DFT results

Task: estimate the PET-OMAD-S (machine-learned potential) result for the Na-Bi compound NaBi2 (Fd-3m) (remark: without LO-TO splitting).
Answer: maximum zone-center phonon frequency (no LO-TO splitting) 116 cm^-1

Q: What does PET-OMAD-S (machine-learned potential) give for SbPbS2 (P63/mmc) (remark: without LO-TO splitting)?
A: The maximum zone-center phonon frequency (no LO-TO splitting) is 321 cm^-1.

Q: What does MACE-MPA-0+D3(BJ) (machine-learned potential) give for Cd3S2Se (P3m1) (remark: without LO-TO splitting)?
A: The maximum zone-center phonon frequency (no LO-TO splitting) is 283 cm^-1.

Task: estimate the DFT (PBE) result for Ga1 In2 P1 Sb2 (Imm2) (remark: without LO-TO splitting).
Answer: maximum zone-center phonon frequency (no LO-TO splitting) 288 cm^-1

Q: What does DFT (PBE) give for cesium indium hafnium oxide (CsInHf2O6) (P4/mmm) (pressurized to 3 GPa) (remark: without LO-TO splitting)?
A: The maximum zone-center phonon frequency (no LO-TO splitting) is 855 cm^-1.

Task: estimate the DFT (PBEsol) result for α-CsCl (Pm-3m) (-0.75% equibiaxial strain in (001)) (remark: without LO-TO splitting).
Answer: maximum zone-center phonon frequency (no LO-TO splitting) 97 cm^-1
As measured, CsCl (Pm-3m) has a highest zone-centre phonon of 101 cm⁻¹ (film, far-infrared transmission).

Task: estimate the DFT (PBE) result for Hg4S3Te (Cm) (remark: without LO-TO splitting).
Answer: maximum zone-center phonon frequency (no LO-TO splitting) 245 cm^-1

Task: estimate the DFT (PBEsol) result for cubic CoGe (pressurized to 2 GPa) (remark: without LO-TO splitting).
Answer: maximum zone-center phonon frequency (no LO-TO splitting) 303 cm^-1

Q: What does PBE+D3(BJ) give for niobium sulfide (NbS2) (P-3m1) (remark: without LO-TO splitting)?
A: The maximum zone-center phonon frequency (no LO-TO splitting) is 405 cm^-1.
Experiment gives NbS2 (3-layer polytype, R3m) a highest zone-centre phonon of 450 cm⁻¹ (Raman spectroscopy).

Q: What does MACE-MPA-0 (machine-learned potential) give for L12 La3In (Pm-3m) (-2% equibiaxial strain in (110)) (remark: without LO-TO splitting)?
A: The maximum zone-center phonon frequency (no LO-TO splitting) is 97 cm^-1.

Task: estimate the PET-OMAD-S (machine-learned potential) result for As2 B5 P3 (R3m) (remark: without LO-TO splitting).
Answer: maximum zone-center phonon frequency (no LO-TO splitting) 775 cm^-1

Q: What does SevenNet-0 (machine-learned potential) give for Mg1 S3 Se2 Sn4 (Cm) (remark: without LO-TO splitting)?
A: The maximum zone-center phonon frequency (no LO-TO splitting) is 228 cm^-1.

Task: estimate the DFT (PBEsol) result for C2 Mo1 Si1 (P3m1) (remark: without LO-TO splitting).
Answer: maximum zone-center phonon frequency (no LO-TO splitting) 804 cm^-1

Q: What does DFT (PBEsol) give for rock-salt CsF (remark: without LO-TO splitting)?
A: The maximum zone-center phonon frequency (no LO-TO splitting) is 115 cm^-1.
In the lab, CsF (Fm-3m) shows a highest zone-centre phonon of 127 cm⁻¹ (film, far-infrared transmission).

Task: estimate the MACE-MPA-0 (machine-learned potential) result for ordered Sn0.5Ge0.5 (P6_3mc) (remark: without LO-TO splitting).
Answer: maximum zone-center phonon frequency (no LO-TO splitting) 190 cm^-1

Task: estimate the DFT (PBEsol) result for rock-salt ZrC (remark: without LO-TO splitting).
Answer: maximum zone-center phonon frequency (no LO-TO splitting) 443 cm^-1
Experimentally, ZrC (Fm-3m) has a zone-centre TO phonon of 13 THz (zone-centre optical mode, TO and LO not distinguished).

Task: estimate the PET-OMAD-S (machine-learned potential) result for Ag6AlSb (Pmm2) (remark: without LO-TO splitting).
Answer: maximum zone-center phonon frequency (no LO-TO splitting) 209 cm^-1

Task: estimate the PET-OMAD-S (machine-learned potential) result for ordered BaZr0.5Ti0.5Te3 (P-3m1) (remark: without LO-TO splitting).
Answer: maximum zone-center phonon frequency (no LO-TO splitting) 243 cm^-1

Task: estimate the DFT (PBE) result for ordered W0.5Mo0.5N (P-3m1) (remark: without LO-TO splitting).
Answer: maximum zone-center phonon frequency (no LO-TO splitting) 598 cm^-1

Q: What does DFT (PBEsol) give for A15 Nb3Pt (remark: without LO-TO splitting)?
A: The maximum zone-center phonon frequency (no LO-TO splitting) is 272 cm^-1.

Task: estimate the DFT (PBE) result for a 2D slab of ordered MoSe0.5S1.5 (+1.6% in-plane biaxial strain) (remark: without LO-TO splitting).
Answer: maximum zone-center phonon frequency (no LO-TO splitting) 433 cm^-1

Task: estimate the DFT (PBEsol) result for PbGe (F-43m) (remark: without LO-TO splitting).
Answer: maximum zone-center phonon frequency (no LO-TO splitting) 182 cm^-1

Task: estimate the CHGNet 0.3.0 (machine-learned potential) result for rock-salt HfN (remark: without LO-TO splitting).
Answer: maximum zone-center phonon frequency (no LO-TO splitting) 220 cm^-1

Q: What does GFN1-xTB (tight binding) give for CuPt-ordered In0.5Ga0.5P (R3m) (remark: without LO-TO splitting)?
A: The maximum zone-center phonon frequency (no LO-TO splitting) is 344 cm^-1.
Measurements on In0.5Ga0.5P (alloy, F-43m) find a highest zone-centre phonon of 372 cm⁻¹ (infrared transmission).